We ran WC on ordered Sc0.5In0.5N in P4/mmm (remark: without LO-TO splitting) and found that its top optical phonon is 508 cm⁻¹.

We ran LDA on ordered InAs0.5Sb0.5 in P3m1 (remark: without LO-TO splitting) and found that its top optical phonon is 211 cm⁻¹.

We ran CHGNet 0.3.0 (machine-learned potential) on Y2V2O3S3 in P-4m2 (remark: without LO-TO splitting) and found that its top optical phonon is 520 cm⁻¹.

We ran MACE-MPA-0 (machine-learned potential) on RhPt3O8 in P2/m (remark: without LO-TO splitting) and found that its top optical phonon is 612 cm⁻¹.

We ran GFN1-xTB (tight binding) on Ge13C3 in Cm (remark: doubtful: it relaxed to a cell whose proportions differ from the given one's by over 8%; without LO-TO splitting) and found that its top optical phonon is 592 cm⁻¹.

When a 2D slab of WS2 (+1% biaxial strain in its plane) is calculated with SevenNet-0 (machine-learned potential) (remark: without LO-TO splitting), the top optical phonon is 400 cm⁻¹.

We ran LDA on a 2D slab of BiSbSe3 (-2% biaxial strain in its plane) (remark: without LO-TO splitting) and found that its top optical phonon is 217 cm⁻¹.

When InBaH3 in Pm-3m (on the lattice of LiBaH3) is calculated with SevenNet-0 (machine-learned potential) (remark: without LO-TO splitting), the top optical phonon is 545 cm⁻¹.

We ran MACE-MPA-0 (machine-learned potential) on Ru2Au2CdGe in P-6m2 (remark: without LO-TO splitting) and found that its top optical phonon is 221 cm⁻¹.

We ran PET-OMat-S (machine-learned potential) on YCd in Pm-3m (remark: without LO-TO splitting) and found that its top optical phonon is 120 cm⁻¹.

When InScO3 in R32 is calculated with PBE (remark: without LO-TO splitting), the top optical phonon is 592 cm⁻¹.

We ran SevenNet-l3i5 (machine-learned potential) on ZrNb2Mo3Co7 in R3m (remark: without LO-TO splitting) and found that its top optical phonon is 335 cm⁻¹.

When Al5PAs4 in I-4 (-1.5% biaxial strain in the (001) plane) is calculated with PBEsol (remark: without LO-TO splitting), the top optical phonon is 416 cm⁻¹.

Experimentally, SrO (Fm-3m) has a highest zone-centre phonon of 227 cm⁻¹ (infrared dielectric response). When rock-salt SrO in Fm-3m is calculated with SevenNet-0 (machine-learned potential) (remark: without LO-TO splitting), the top optical phonon is 194 cm⁻¹.

When Ti5Nb2N7 in C2/m is calculated with PBE (remark: without LO-TO splitting), the top optical phonon is 589 cm⁻¹.

In experiments on unstrained Ge (4-layer polytype, P63/mmc), the highest zone-centre phonon is 299 cm⁻¹ (powder, Raman). When hexagonal-diamond Ge in P63/mmc (+4.5% shear strain between [1-100] and [0001]) is calculated with PET-OMAD-S (machine-learned potential) (remark: without LO-TO splitting), the top optical phonon is 285 cm⁻¹.